Calculated properties

La2Pt (I4/mcm), on the lattice of La2Ni by MS0 => theoretical band gap 0.00 eV
Ge2SiTi3Zr3 (P-62m) by HSE06 => theoretical band gap 0.00 eV
CdI2-type S2Si, ε_[11-20] = -0.5%, uniaxial by r2SCAN0 => theoretical band gap 3.17 eV
KBiS2 (P-3m1) by PBEsol => theoretical band gap 1.21 eV; vs measured: KBiS2 (R-3m): band gap 1.55 eV (powder, diffuse reflectance)
CaCu2In (Fm-3m) by LDA => theoretical band gap 0.00 eV
Ag2Pd3Sn2 (R3m), on the lattice of Mg2Pd3Sn2 by HSE06 => theoretical band gap 0.00 eV
AlCl5H2 (P1) by evGW0@r2SCAN => theoretical band gap 9.20 eV
CrV2ScN (P4/mmm) by PBEsol => theoretical band gap 0.00 eV